## B2 RuAl(110), t_film = 12.6 Å
r2SCAN results
work function: 4.8 eV

## cubic Cu(311) (space group Fm-3m), t_film = 4.3 Å
LDA results
work function: 4.7 eV
experiment: work function 4.42 eV ((311) face)

## RuRhAl2, (110) film, approx. thickness 10 Å, Si instead of the outermost Al
vdW-DF-cx results
work function: 4.9 eV

## rhombohedral AlBNSb(11-20) (space group R3m), t_film = 10.2 Å
PBEsol results
work function: 4.2 eV

## ZrTiN2 (space group P4/mmm), (110) surface, 8.9 Å film
PBEsol results
work function: 2.5 eV

## Ge2PBr, Te_Br in a sheet, 1/8 substitution
PBEsol results
work function: 5.3 eV

## HfNbS4, neutral Hf vacancy in a sheet, under +1% of biaxial strain in its plane, 36-atom cell
PBEsol results
work function: 5.6 eV

## δ-TiH2(110), t_film = 7.7 Å
r2SCAN results
work function: 3.1 eV

## rhombohedral AlNbN2(11-20) (space group R-3m), t_film = 8.7 Å
r2SCAN+rVV10 results
work function: 3.4 eV

## NiCu2Al (space group F-43m), (110) surface, 10.1 Å film
r2SCAN results
work function: 4.9 eV

## trigonal TaWMo(11-20) (space group P3m1), t_film = 4.5 Å
rev-vdW-DF2 results
work function: 4.8 eV

## MnP-type PdGe(001) (space group Pnma), t_film = 12.7 Å
PBE results
work function: 4.5 eV

## rhombohedral RuIr(11-20) (space group R-3m), t_film = 5.4 Å
PBEsol results
work function: 4.9 eV

## monoclinic In3AuSn(010) (space group Cm), t_film = 5.2 Å
PBEsol results
work function: 4.2 eV

## antifluorite Mg2Sn(110) (space group Fm-3m), t_film = 11.9 Å
PBE+D3(BJ) results
work function: 3.9 eV

## hexagonal Sc4CdPb(11-20) (space group P-6m2), t_film = 5.0 Å
PBEsol results
work function: 3.6 eV